Calculated properties

| Crystal | Symmetry | Case | Functional | Remark | Result | lab value |
|---|---|---|---|---|---|---|
| ZnAu₃Y₃Mg₂ | Amm2, No. 38 | - | DFT-PBEsol | - | DOS near EF (about ±0.2 eV) 0.709 states/eV per atom | - |
| MgMoO4 | C2/c | N substituting for O (2-fold site), 1 in 24 | DFT (r2SCAN) | - | theoretical maximum bandgap in the neighbourhood of the Fermi energy 1.759 eV; theoretical gap between the highest occupied and lowest unoccupied levels 0.943 eV | MgMoO4 (C2/m): optical gap 4.97 eV (the energy at which the edge's Urbach tails converge, from 100 to 500 K, by optical absorption, on a single crystal) |
| InGa₅Sb₃Bi₂As | Pmm2, No. 25 | - | DFT (LDA) | doubtful: it includes the strain energy of another functional's geometry | InGa₅Sb₃As₃–InGa₅Sb₃Bi₃ mixing energy (Pmm2 endmembers as reference) 6.503 meV/atom | - |
| YHfP2 | R-3m | (11-20) surface, 3.8 Å film | PET-MAD-S 1.6 (machine-learned potential) | - | surface energy per unit area 1.40 J/m2 | - |